Simulation summary

RhCo (P4/mmm) by PET-OMat-S (machine-learned potential) → volume per atom 12 A^3/atom
niobium dicarbide (P6$_3$/mmc) by HISS → volume per atom 9 A^3/atom
ZrIr$_2$In (I4/mmm) by r²SCAN → volume per atom 17 A^3/atom
LaPt$_4$CuAl$_2$ (C2/m) by GGA-PBEsol → volume per atom 17 A^3/atom
HgZn$_2$S$_3$ (Fdd2) by GGA-PBEsol → volume per atom 21 A^3/atom
MnFePd$_3$Ni$_3$ (Pmmm) by PET-OMat-S (machine-learned potential) → volume per atom 13 A^3/atom
Y$_2$RhAl$_4$Ge$_2$ (I4/mmm) by r²SCAN → volume per atom 19 A^3/atom
SrAg$_3$Ga$_4$ (P4/mmm) by MACE-MPA-0 (machine-learned potential) (remark: doubtful: it relaxed to a cell whose proportions differ from the given one's by over 8%) → volume per atom 22 A^3/atom
InAl$_2$As$_2$Sb (I$\bar{4}$m2) by r²SCAN+D4+SOC → volume per atom 27 A^3/atom
CrFeSb$_4$ (P2/m) by GGA-PBEsol → volume per atom 20 A^3/atom
sodium antimony disulfide (C2/m) by r²SCAN → volume per atom 23 A^3/atom; vs experiment: NaSbS2 (P-1): volume 23.95 Å³/atom (diffraction)
Cs3RbCd2Sn2Te8 (P222) by r²SCAN → volume per atom 40 A^3/atom